| Formula | Space group | Case | Functional | Remark | Result | experimental value |
|---|---|---|---|---|---|---|
| In8C4S2TeSe | Imm2 | - | DFT-PBEsol | - | density 7.247 g/cm^3; nearest-neighbor distance averaged over all atoms 2.489 Å; cell parameter a 3.588 Å; b-axis length 25.36 Å; unit-cell edge length c 6.233 Å; mean distance between the In site and its first-shell neighbors 2.518 Å | - |
| Ba<sub>2</sub>FePbN<sub>6</sub> | #123 | - | DFT-PBEsol | - | density 7.059 g/cm^3; nearest-neighbor distance averaged over all atoms 2.142 Å; cell parameter a 4.202 Å; unit-cell edge length c 8.283 Å; mean distance between the N site and its first-shell neighbors 2.022 Å | - |
| Cd5Hg2S6Se | R3m | - | DFT-r2SCAN | - | density 5.604 g/cm^3; nearest-neighbor distance averaged over all atoms 2.561 Å; cell parameter a 4.197 Å; unit-cell edge length c 71.95 Å; mean distance between the mercury site and the 4 closest atoms 2.596 Å | - |
| orthorhombic TiMoHf2O8 | C222, no. 21 | - | DFT-r2SCAN | - | density 6.713 g/cm^3; nearest-neighbor distance averaged over all atoms 1.998 Å; cell parameter a 5.547 Å; b-axis length 10.11 Å; unit-cell edge length c 5.547 Å; mean distance between the molybdenum site and the 6 closest atoms 2.031 Å | - |
| TaTi<sub>2</sub>O<sub>6</sub> | #149 | - | DFT-r2SCAN | - | density 6.359 g/cm^3; nearest-neighbor distance averaged over all atoms 1.997 Å | - |
| Sc<sub>4</sub>Mn<sub>4</sub>PbSi<sub>3</sub> | #107 | alternating spin-up and spin-down (110) planes | DFT-PBEsol | - | density 5.897 g/cm^3; nearest-neighbor distance averaged over all atoms 2.471 Å | - |
| Pd<sub>3</sub>Au | #65 | - | DFT-r2SCAN | - | density 13.71 g/cm^3; nearest-neighbor distance averaged over all atoms 2.800 Å; cell parameter a 5.603 Å; b-axis length 7.968 Å; unit-cell edge length c 2.800 Å; mean distance between the palladium site and the 12 closest atoms 2.806 Å | - |
| Cs<sub>2</sub>TcF<sub>6</sub> | #164 | - | DFT-r2SCAN | - | density 4.749 g/cm^3; nearest-neighbor distance averaged over all atoms 2.207 Å; cell parameter a 6.241 Å; unit-cell edge length c 4.952 Å; mean distance between the cesium site and the 12 closest atoms 3.161 Å | a = 6.24, c = 4.98 Å (200 K, diffraction) |
| Mg<sub>3</sub>Bi<sub>2</sub>S<sub>2</sub>Cl<sub>8</sub> | #12 | - | r2SCAN+D3(BJ) | - | density 3.828 g/cm^3; nearest-neighbor distance averaged over all atoms 2.578 Å; cell parameter a 12.51 Å; b-axis length 7.518 Å; unit-cell edge length c 8.811 Å; angle β between the conventional lattice vectors a and c 118.6 degrees | - |
| ScTi2NiO6 | R3 | - | DFT-r2SCAN | - | density 4.635 g/cm^3; nearest-neighbor distance averaged over all atoms 1.956 Å; cell parameter a 5.148 Å; unit-cell edge length c 13.84 Å; mean distance between the nickel site and the 6 closest atoms 2.098 Å | - |
| MoSn<sub>3</sub>S<sub>5</sub>Se<sub>3</sub> | #8 | - | DFT-r2SCAN | - | density 4.766 g/cm^3; nearest-neighbor distance averaged over all atoms 2.517 Å; cell parameter a 12.82 Å; b-axis length 7.609 Å; unit-cell edge length c 7.375 Å; angle β between the conventional lattice vectors a and c 124.6 degrees | - |
| Na<sub>2</sub>TaVS<sub>4</sub> | #189 | - | DFT-HSE06 | - | density 5.005 g/cm^3; nearest-neighbor distance averaged over all atoms 2.505 Å; cell parameter a 5.757 Å; unit-cell edge length c 14.09 Å | - |
| Zr<sub>4</sub>Fe<sub>7</sub>Ge<sub>6</sub> | #229 | biaxially strained by +3% in the (001) plane | DFT-r2SCAN | - | density 7.423 g/cm^3; nearest-neighbor distance averaged over all atoms 2.591 Å; minimum first-shell distance around Fe 2.492 Å; d<sub>max</sub> from Fe to its first coordination shell 2.562 Å; out-of-plane strain ε<sub>⊥</sub> for the (001) orientation -3.692 % | - |
| GaS | #58 | Pnnm starting model | DFT-PBEsol | - | density 4.217 g/cm^3 | GaS (P63/mmc): density = 3.86 g/cm³ (298 K) |
| NbMo<sub>2</sub>CrN<sub>4</sub> | #156 | P3m1-ordered, unlike-pair fraction 4% | DFT-r2SCAN | - | density 8.367 g/cm^3; nearest-neighbor distance averaged over all atoms 2.140 Å; cell parameter a 2.844 Å; unit-cell edge length c 22.26 Å | - |
| Ti<sub>3</sub>Rh<sub>2</sub>Cu<sub>2</sub>Al | #25 | - | DFT-PBEsol | - | density 7.349 g/cm^3; nearest-neighbor distance averaged over all atoms 2.495 Å; cell parameter a 4.280 Å; b-axis length 4.361 Å; unit-cell edge length c 6.094 Å; mean distance between the rhodium site and the 14 closest atoms 2.805 Å | - |
| Pd<sub>12</sub>In<sub>3</sub>Sn | #123 | - | DFT-r2SCAN | - | density 11.29 g/cm^3; nearest-neighbor distance averaged over all atoms 2.822 Å; cell parameter a 4.003 Å; unit-cell edge length c 15.98 Å; mean distance between the palladium site and the 12 closest atoms 2.829 Å | - |
| In6MoO12 | R-3 | - | DFT-r2SCAN | - | density 6.906 g/cm^3; nearest-neighbor distance averaged over all atoms 2.021 Å; cell parameter a 9.524 Å; unit-cell edge length c 8.970 Å; mean distance between the indium site and the 6 closest atoms 2.198 Å | - |
| UPt<sub>2</sub>Ge<sub>2</sub> | #129 | - | DFT-PBEsol | - | density 14.23 g/cm^3; nearest-neighbor distance averaged over all atoms 2.599 Å; cell parameter a 4.255 Å; unit-cell edge length c 9.970 Å; mean distance between the Pt site and its first-shell neighbors 2.480 Å | a = 4.33, c = 9.752 Å (CaBe2Ge2 type) |
| Ti5Cd3 | Cmmm | - | DFT-PBEsol | - | density 6.825 g/cm^3; nearest-neighbor distance averaged over all atoms 2.870 Å; cell parameter a 8.228 Å; b-axis length 8.307 Å; unit-cell edge length c 4.105 Å; mean distance between the cadmium site and the 12 closest atoms 2.924 Å | - |
| Sc<sub>2</sub>InTe | #160 | - | DFT-r2SCAN | - | density 5.388 g/cm^3; nearest-neighbor distance averaged over all atoms 2.942 Å; cell parameter a 3.852 Å; unit-cell edge length c 23.92 Å; mean distance between the tellurium site and the 6 closest atoms 2.911 Å | - |
| K2CuAuC4 | P4/mmm | - | DFT-r2SCAN | - | density 3.508 g/cm^3; nearest-neighbor distance averaged over all atoms 1.862 Å; cell parameter a 4.256 Å; unit-cell edge length c 10.11 Å; mean distance between the potassium site and the 8 closest atoms 3.074 Å | - |
| YScSi | #139 | - | DFT-PBEsol | - | density 4.058 g/cm^3; nearest-neighbor distance averaged over all atoms 2.897 Å; cell parameter a 4.167 Å; unit-cell edge length c 15.26 Å; mean distance between the yttrium site and the 13 closest atoms 3.351 Å | - |
| MnPbSb2O8 | Cmmm | - | DFT-r2SCAN | - | density 6.969 g/cm^3; nearest-neighbor distance averaged over all atoms 1.996 Å; cell parameter a 6.625 Å; b-axis length 7.210 Å; unit-cell edge length c 6.321 Å; mean distance between the lead site and the 6 closest atoms 2.266 Å | - |
| CaGaAlSe3Te | P1 | - | DFT-PBEsol | - | density 4.358 g/cm^3; nearest-neighbor distance averaged over all atoms 2.502 Å; cell parameter a 6.229 Å; b-axis length 6.345 Å; unit-cell edge length c 6.351 Å; mean distance between the calcium site and the 4 closest atoms 3.001 Å | - |
| BiVF6 | R-3 | - | DFT-HSE06 | - | density 4.494 g/cm^3; nearest-neighbor distance averaged over all atoms 1.985 Å; mean distance between the vanadium site and the 6 closest atoms 1.945 Å | - |
| Pb<sub>2</sub>FeNbO<sub>6</sub> | #225 | ε_[110] = +2.4%, uniaxial | DFT-HSE06 | not the ground state | density 8.533 g/cm^3; nearest-neighbor distance averaged over all atoms 2.143 Å; minimum first-shell distance around Fe 1.991 Å; d<sub>max</sub> from Fe to its first coordination shell 2.042 Å; average lateral strain -0.658 % | unstrained PbNb0.5Fe0.5O3 (alloy, rhombohedral perovskite, R3m): density = 8.47 g/cm³ (ceramic, 298 K, X-ray density, X-ray diffraction) |
| ScBi<sub>4</sub>Se<sub>7</sub> | #164 | - | r2SCAN+rVV10 | - | density 7.090 g/cm^3; nearest-neighbor distance averaged over all atoms 2.835 Å; cell parameter a 4.110 Å; unit-cell edge length c 22.95 Å; mean distance between the scandium site and the 6 closest atoms 2.787 Å | - |
| MgCdH<sub>4</sub>F<sub>8</sub> | #22 | - | DFT-HSE06 | - | density 3.666 g/cm^3; nearest-neighbor distance averaged over all atoms 1.289 Å; cell parameter a 5.415 Å; b-axis length 9.580 Å; unit-cell edge length c 10.22 Å; mean distance between the magnesium site and the 8 closest atoms 2.166 Å | - |
| Rh | #225 | biaxially strained by -2% in the (110) plane | DFT-r2SCAN | - | density 12.80 g/cm^3; nearest-neighbor distance averaged over all atoms 2.633 Å; minimum first-shell distance around Rh 2.633 Å; d<sub>max</sub> from Rh to its first coordination shell 2.724 Å; out-of-plane strain ε<sub>⊥</sub> for the (110) orientation 1.370 % | unstrained Rh (Fm-3m): density = 12.41 g/cm³ (at STP) |
| FePdNi | #44 | - | DFT-PBEsol | - | density 10.00 g/cm^3; nearest-neighbor distance averaged over all atoms 2.527 Å; cell parameter a 2.627 Å; b-axis length 3.501 Å; unit-cell edge length c 7.978 Å; smallest separation between any palladium atom and another atom 2.592 Å | - |
| RbAg<sub>2</sub>AuS<sub>2</sub> | #12 | C2/m-ordered, unlike-pair fraction 33% | DFT-HSE06 | - | density 5.022 g/cm^3; nearest-neighbor distance averaged over all atoms 2.567 Å; cell parameter a 10.18 Å; b-axis length 6.174 Å; unit-cell edge length c 11.84 Å; angle β between the conventional lattice vectors a and c 90.84 degrees | - |